In the lab, ZnS (P63mc) shows a volume of 19.81 Å³/atom (4-layer polytype, diffraction). At the MACE-MPA-0+D3(BJ) (machine-learned potential) level, 4H-zinc sulfide shows a volume per atom of 19.5 Å^3/atom.
At the PET-OMat-S (machine-learned potential) level, Nb$_{4}$TaN$_{5}$ in I4/mmm, No. 139 shows a volume per atom of 11.0 Å^3/atom.
At the DFT-PBEsol level, LiAgFeTe2 in C2/m (remark: not the ground state) shows a volume per atom of 25.1 Å^3/atom.
At the PBE+D3(BJ) level, HfSn$_{3}$S$_{8}$ in P$\bar{3}$m1, No. 164 shows a volume per atom of 22.4 Å^3/atom.
According to DFT-PBE, Hf$_{10}$CoSb$_{5}$ in I422, No. 97 has a volume per atom of 20.9 Å^3/atom.
According to DFT-PBE, TiAg3 in Pm-3m has a volume per atom of 18.0 Å^3/atom.
According to PBE+U, Na$_{4}$CuVO$_{5}$ in Cmcm, No. 63 has a volume per atom of 13.0 Å^3/atom.
According to DFT-PBE, MnZnCo$_{4}$S$_{8}$ in F$\bar{4}$3m, No. 216 has a volume per atom of 15.9 Å^3/atom.